Calculated properties

Crystal & Symmetry & System & Theory & Result & measured \\
\hline
CuPS & Pnma & - & hybrid DFT (HSE06) & computed minimum direct band gap 0.74 eV & - \\
triclinic In$_5$SnSb$_3$Te & #1 & - & r²SCAN+rVV10 & formation enthalpy -0.20 eV per atom & - \\
SrCaAl2Si2N6 & P1 & - & derived from diffusion Monte Carlo on cohesion (with LDA's fixed nodes) and from the RPA on formation and cohesion (on r²SCAN's orbitals) & RPA underestimate of E$_{coh}$ 0.17 eV per atom & - \\
tetragonal Al$_2$GeTe & #122 & - & Slack's formula on r²SCAN's elastic constants & lattice thermal conductivity at 300 K from the Slack model 6.9 W/m-K & - \\
hexagonal Ba-Rh-Sn compound BaRh$_3$Sn$_2$ & #191 & (30$\bar{3}$1)-oriented surface & DFT (r2SCAN) & surface energy per unit area 1.20 J m-2 & - \\
Cr3Si-type Ti$_3$Hg & - & - & PBEsol+DMFT at 600 K with a fixed double counting, paramagnetic & E$_g$ (DMFT, paramagnetic) 0.0 eV; mass renormalisation factor within DMFT 1.26; coefficient of the T-linear electronic heat capacity per formula unit in DMFT 13.6 mJ/(mol K²); maximum root-mean-square z component of the instantaneous local moment in DMFT 1.70 μB; maximum persistent local moment μ$_{loc}$ (one Cartesian component, paramagnetic DMFT) 0.20 μB & - \\
tetragonal silver copper vanadium telluride Ag$_2$CuVTe$_4$ & #111 & - & an optimally tuned hybrid (PBE-based) & SR exact-exchange weight from optimal tuning 12.4 %; ⟨r²⟩ − ⟨r⟩² of the Wannier function used for tuning 3.87 Å² & - \\
monoclinic nickel vanadium oxide NiVO$_4$ & #12 & - & hybrid DFT (HSE06) & maximum on-site magnetic moment 0.90 μB; magnetization 0.18 T; energy change from FM to the most stable non-FM ordering -1 meV per magnetic atom & - \\
hexagonal cobalt niobium sulfide CoNb$_3$S$_6$ & #182 & (0001)-oriented surface & r²SCAN+rVV10 & workfunction 4.69 eV & - \\
tetragonal rutile SnO$_2$ & - & - & DFT (r2SCAN) & computed band-gap energy 1.73 eV & band gap 3.8 eV (rutile, powder, UV-vis-NIR diffuse reflectance) \\
monoclinic manganese vanadium telluride MnVTe$_3$ & #11 & - & DFT (r2SCAN) & theoretical density 6.27 g/cm3; energy above the convex hull of competing phases 52 meV atom⁻¹; E$_{coh}$ 3.46 eV per atom; N(E$_F$) 0.38 per eV per atom & - \\
rhombohedral strontium protactinium chloride SrPaCl$_6$ & #148 & - & hybrid DFT (HSE06) & computed band-gap energy 3.38 eV & - \\
monoclinic manganese titanium sulfide MnTi$_2$S$_6$ & #12 & - & DFT (r2SCAN) & shear modulus of elasticity 16 GPa; modulus of elasticity 41 GPa & - \\
monoclinic Au-Ga compound Au$_6$Ga$_5$ & #8 & (40$\bar{1}$)-oriented surface & DFT (r2SCAN) & surface energy per unit area 0.61 J m-2 & - \\
Mn2GaGe & I4mm & - & PBEsol+DMFT at 600 K with a fixed double counting & magnetic-ion PDOS normalized to the total DOS at the poorer DMFT gap edge (0 when the gap is absent or determined by a wide band) 0.00 %; mean persistent Mn moment (DMFT) 2.82 μB & - \\
CuCdAlS3 & Cm & - & HSE06 with spin-orbit coupling & computed band-gap energy 1.93 eV & - \\
trigonal scandium indium oxide Sc$_2$In$_4$O$_9$ & #165 & - & DFT (r2SCAN) & bulk modulus B 181 GPa & - \\
Ba4B2ON4 & Cmce & - & DFT (r2SCAN) & theoretical density 5.06 g/cm3; energy above the convex hull of competing phases -2 meV atom⁻¹; E$_{coh}$ 5.37 eV per atom & Ba4B2ON4 (orthorhombic): density 5.081 g/cm³ (calculated from X-ray cell) \\
orthorhombic hafnium sulfide Hf$_3$S$_4$ & #65 & - & derived from the RPA on formation and cohesion (on r²SCAN's orbitals) & heat released on formation per unit weight in the random phase approximation 1.596 kJ/g & - \\
orthorhombic bismuth scandium oxide BiScO$_4$ & #65 & - & the RPA on the bulk modulus (on r²SCAN's orbitals) & bulk modulus K calculated within the RPA 162.4 GPa & - \\
tetragonal barium nickel arsenide BaNi$_8$As$_4$ & #87 & - & DFT (r2SCAN) & bulk modulus B 129 GPa & - \\
orthorhombic CuSbSe & #31 & (110)-oriented surface & r²SCAN+rVV10 & workfunction 4.73 eV & - \\
monoclinic Fe-Co-Al compound FeCo$_4$Al & #12 & - & the RPA on the volume (on r²SCAN's orbitals) & volume in the random-phase approximation 11.64 Å³/atom & - \\
monoclinic SF$_6$ & #12 & - & evGW0 from r²SCAN & minimum direct band gap (evGW0) 13.55 eV & - \\
NaCu3F7 & C2/c & - & r²SCAN+U+rVV10 & maximum on-site magnetic moment 0.80 μB; magnetization 0.00 T; energy change from FM to the most stable non-FM ordering -18 meV per magnetic atom & - \\
monoclinic MnVOF$_5$·4H$_2$O & #4 & - & r²SCAN+U+rVV10 & formation enthalpy -1.79 eV per atom & - \\
tetragonal zinc gallium aluminum sulfide ZnGaAlS$_4$ & #82 & - & DFT (r2SCAN) & formation enthalpy -1.04 eV per atom & - \\
rhombohedral La-Th-Co compound LaThCo$_4$ & #160 & - & DFT (r2SCAN) & average volume per atom 16.4 Å³/atom & - \\
rhombohedral scandium oxide Sc$_2$O$_3$ & #167 & - & derived from VASP (r²SCAN) and from the RPA on formation and cohesion (on r²SCAN's orbitals) & unsigned error in the DFT E$_{form}$ relative to RPA 0.009 eV per atom & - \\
YZr2N3 & I4/mmm & (001) surface & DFT (r2SCAN) & surface energy per unit area 1.35 J m-2 & - \\
orthorhombic indium tin oxide In$_4$SnO$_7$ & #31 & - & hybrid DFT (HSE06) & computed minimum direct band gap 2.87 eV; computed band gap in the presence of spin-orbit coupling 2.23 eV & - \\
Li4Fe3GaO8 & P-4m2 & - & r²SCAN+U & theoretical density 4.59 g/cm3; energy above the convex hull of competing phases 17 meV atom⁻¹ & - \\